Crystal & Space group & System & Functional & Result & lab value \\
\hline
rhombohedral CaB2PtO6 & R-3 & +1.5% (10-10) biaxial strain & SCAN & elastic strain energy 3.227 meV atom⁻¹; mean biaxial stress (tension positive) 3.274 GPa & - \\
SmS & Fm-3m & -2% uniaxial strain along [110] & PET-OMat-S (machine-learned potential) & cell volume per atom 22.7 Å3/atom & unstrained SmS (Fm-3m): volume = 23.15 Å³/atom (diffraction) \\
trigonal GeSi5 & P3m1 & under biaxial strain of +2.25% in the (0001) plane, other dimensions fixed & MS2 & theoretical minimum direct band gap 1.691 eV & - \\
rhombohedral ordered Sc0.5Ga0.5N & R-3m & - & MS2 & theoretical band gap Eg 1.81 eV & - \\